Calculated properties

With GGA-PBEsol, we obtain for wurtzite AlSb (+1.2% biaxial strain in the (11-20) plane) a volume of 29.6 Å³ per atom. As measured, unstrained AlSb (F-43m) has a volume of 28.86 Å³/atom (diffraction).
Calculations on AgHgIn6 (space group P-6m2) (-1% biaxial strain in the (0001) plane) with PET-MAD-S 1.6 (machine-learned potential) (remark: doubtful: it relaxed to a cell whose proportions differ from the given one's by over 8%) yield a volume of 24.3 Å³ per atom.
With GGA-PBE, we obtain for Na₄SiGeO₆ (space group Cm) (at 9 GPa) a volume of 12.4 Å³ per atom.
Calculations on lanthanum yttrium oxide (LaYO₃) (space group P3m1) with RPBE yield a volume of 15.7 Å³ per atom.
With GGA-PBEsol, we obtain for Pb2ZrTiO6 (space group P4mm) (-1% biaxial strain in the (100) plane) a volume of 13.4 Å³ per atom.
Calculations on tantalum tungsten carbide (Ta₅W₂C₇) (space group R3̄m) (-1% uniaxial strain along [1-100]) with r2SCAN meta-GGA yield a volume of 10.9 Å³ per atom.
Calculations on lithium strontium indium antimonide (LiSr₂InSb₂) (space group Pmn2₁) with GGA-PBE yield a volume of 31.0 Å³ per atom.
Calculations on ordered Cd₀.₅Zn₀.₅O (space group Pmc2₁) (+2% uniaxial strain along [001]) with PET-OMAD-S (machine-learned potential) yield a volume of 13.9 Å³ per atom.
Calculations on silver sulfide (AgS) (space group C2/c) (-1.6% biaxial strain in the (001) plane) with GGA-PBEsol yield a volume of 18.7 Å³ per atom.
Calculations on CuAu-I Al₀.₅Ga₀.₅As with PBE+D4 yield a volume of 22.9 Å³ per atom.
With SevenNet-l3i5 (machine-learned potential), we obtain for silver antimonide (Ag₃Sb) (space group Pmm2) (+1.6% uniaxial strain along [100]) (remark: doubtful: it relaxed to a cell whose proportions differ from the given one's by over 8%) a volume of 20.4 Å³ per atom. When unstrained Ag3Sb (Pmm2) is measured, the volume is 18.93 Å³/atom (diffraction).
With PBE+D3(BJ), we obtain for zinc tin oxide (Zn₂Sn₃O₈) (space group C2/m) (at 1.5 GPa) a volume of 12.7 Å³ per atom.
Calculations on AlB₃N₄ (space group Imm2) with PBE+D3(BJ) yield a volume of 9.9 Å³ per atom.
With GGA-PBE, we obtain for PtNiGeSi (space group P21/m) (-2.25% biaxial strain in the (100) plane) a volume of 14.3 Å³ per atom.
With MACE-MPA-0 (machine-learned potential), we obtain for barium strontium hafnium oxide (BaSrHf₂O₆) (space group P4/mmm) (P4/mmm order with 67% unlike pairs) a volume of 14.5 Å³ per atom.
With GGA-PBE, we obtain for fcc Co a volume of 10.8 Å³ per atom. Experimentally, it has a volume of 11.17 Å³/atom (diffraction).
With PET-MAD-S 1.6 (machine-learned potential), we obtain for ordered Sn₀.₂₅Ge₀.₃₇₅Si₀.₃₇₅ (space group Cm) (-2.4% uniaxial strain along [100]) a volume of 24.3 Å³ per atom.
Calculations on C11b WSi₂ (-0.75% biaxial strain in the (100) plane) with PET-OMat-S (machine-learned potential) yield a volume of 13.5 Å³ per atom. When unstrained WSi2 (I4/mmm) is measured, the volume is 13.48 Å³/atom (diffraction).
With PBE+D3(BJ), we obtain for MoVS₂Se₂ (space group P3m1) (-1.2% biaxial strain in the (0001) plane) a volume of 17.8 Å³ per atom.
With rev-vdW-DF2, we obtain for Pb2SiC (space group P-6m2) a volume of 27.4 Å³ per atom.
Calculations on cassiterite (SnO₂) (+1.5% uniaxial strain along [100]) with r2SCAN meta-GGA yield a volume of 12.2 Å³ per atom. Experiment gives unstrained SnO2 (P42/mnm) a volume of 11.91 Å³/atom (diffraction).
Calculations on CdB₄Ge (space group Pmmm) with GGA-PBEsol yield a volume of 10.5 Å³ per atom.
Calculations on gallium aluminum phosphide (Ga₂AlP₃) (space group Cc) with PET-OMat-S+D3(BJ) (machine-learned potential) yield a volume of 20.2 Å³ per atom.
With PBE+D3(BJ), we obtain for V2Mo2O11 (space group R-3m) (-1% uniaxial strain along [0001]) a volume of 14.0 Å³ per atom.
Calculations on Ag₃SI (space group R32) with vdW-DF2 yield a volume of 27.3 Å³ per atom. Experimentally, Ag3SI (R3) has a volume of 23.27 Å³/atom (diffraction).
With GGA-PBE, we obtain for NbN (space group Fm-3m) a volume of 10.8 Å³ per atom. In the lab, it shows a volume of 10.50 Å³/atom (diffraction).
With GGA-PBEsol, we obtain for Na3OCl (space group Pm-3m) (-2% biaxial strain in the (111) plane) a volume of 17.6 Å³ per atom. When unstrained Na3OCl (Pm-3m) is measured, the volume is 18.18 Å³/atom (diffraction).
Calculations on Si5C4Ge (space group R3m) with rev-vdW-DF2 yield a volume of 12.4 Å³ per atom.
Calculations on TiSiO₄ (space group Cmmm) (-1.6% biaxial strain in the (010) plane) with PET-OMat-S (machine-learned potential) yield a volume of 9.1 Å³ per atom.
With DFT-LDA, we obtain for Sn4S5Se3 (space group Cm) (Cm order with 50% unlike pairs) a volume of 22.7 Å³ per atom.
Calculations on HfAuGe (space group P-62m) (at 2 GPa) with LAK yield a volume of 18.3 Å³ per atom.
With GGA-PBE, we obtain for GeSi₆C₇ (space group R3m) a volume of 10.7 Å³ per atom.